Lu2Ge2O7 (C2/m, no. 12) by HSE06 → unit cell dimension a 6.863 Å, b 9.040 Å, cell length c 4.960 Å
ScCu2Al (Fm-3m) by r²SCAN → unit cell dimension a 6.165 Å, crystallographic density Dx 5.641 g/cm³, mean nearest-neighbour distance 2.670 Å, minimum atomic pair distance r_min 2.670 Å [experimental value: a = 6.199 Å]
InGa6As3Sb4 (Imm2, no. 44) by r²SCAN → unit cell dimension a 4.241 Å, b 4.243 Å, cell length c 41.95 Å
InGa4Al2As7 (R3m, no. 160) by r²SCAN → unit cell dimension a 4.054 Å, cell length c 69.60 Å
Pt6Ga8Si (R-3, no. 148) by r²SCAN → unit cell dimension a 7.298 Å, cell length c 15.86 Å, crystallographic density Dx 11.96 g/cm³, mean nearest-neighbour distance 2.528 Å, minimum atomic pair distance r_min 2.512 Å
Sc4CNO2 (I4/mmm, no. 139), bismuth substituting for scandium (Bi_Sc) (next to 1 C, 1 N and 4 O), 1 out of 16 by r²SCAN → unit cell dimension a 4.577 Å, cell length c 9.120 Å, mean dopant-site bond length (CN = 6) 2.517 Å, volume change per atom 4.179 %
BaSr2CaSe4 (P2/m, no. 10), antimony substituting for selenium (Sb_Se) (next to 2 Ba, 1 Ca and 3 Sr), 1 out of 16 by HSE06 → unit cell dimension a 7.760 Å, b 4.450 Å, cell length c 7.765 Å, mean dopant-site bond length (CN = 6) 3.274 Å, volume change per atom 1.593 %
VMoMnFeAl (R3m, no. 160) by r²SCAN → unit cell dimension a 4.077 Å, cell length c 12.95 Å, crystallographic density Dx 7.606 g/cm³, mean nearest-neighbour distance 2.473 Å, minimum atomic pair distance r_min 2.455 Å
cubic CaSiO3 perovskite (Pm-3m, no. 221), sodium substituting for calcium (Na_Ca), 1 out of 8 by r²SCAN → unit cell dimension a 3.566 Å, mean dopant-site bond length (CN = 12) 2.544 Å, volume change per atom -0.447 %
Y4SiPSe2 (P2/m, no. 10) by r²SCAN → unit cell dimension a 7.059 Å, b 4.073 Å, cell length c 7.121 Å, crystallographic density Dx 4.920 g/cm³, mean nearest-neighbour distance 2.855 Å, lattice parameter β (conventional cell) 109.3 °
Ga3Al5N7As (Cm, no. 8), magnesium substituting for gallium (Mg_Ga) (site 1 of 3), 1 out of 6 by r²SCAN → unit cell dimension a 21.89 Å, b 3.187 Å, cell length c 5.656 Å, mean dopant-site bond length (CN = 4) 2.109 Å, volume change per atom -0.134 %
Cu2SnS3, thin film exposing the (010) face, thickness ≈ 11 Å, indices referred to the ordered cell by PBEsol → unit cell dimension a 3.850 Å, b 5.334 Å, mean nearest-neighbour distance 2.258 Å, distance between the outermost atomic planes 9.886 Å